Computed values

When LiRuAlSi (F-43m) is calculated with r2SCAN meta-GGA, the volume is 12.7 A^3/atom. We ran r²SCAN+U+rVV10 on MoTaThO6 (P21/c) and found that its volume is 13.0 A^3/atom. When Ta4KSi8N16 (P-6m2) is calculated with r2SCAN meta-GGA, the volume is 12.6 A^3/atom. We ran r2SCAN meta-GGA on Ga8Ru3Ba2 (Cmmm) and found that its volume is 21.6 A^3/atom. When Sn2TiO4 (P42/mbc) is calculated with r²SCAN+U, the volume is 15.4 A^3/atom. Experimentally, Pd5Ca (P6/mmm) has a volume of 16.15 Å³/atom (diffraction). We ran r2SCAN meta-GGA on Pd5Ca (P6/mmm) and found that its volume is 17.9 A^3/atom. When BeTa3B5 (R32) is calculated with r2SCAN meta-GGA, the volume is 9.3 A^3/atom. When AlFe2Cr11 (P4/mmm) is calculated with r2SCAN meta-GGA, the volume is 12.8 A^3/atom.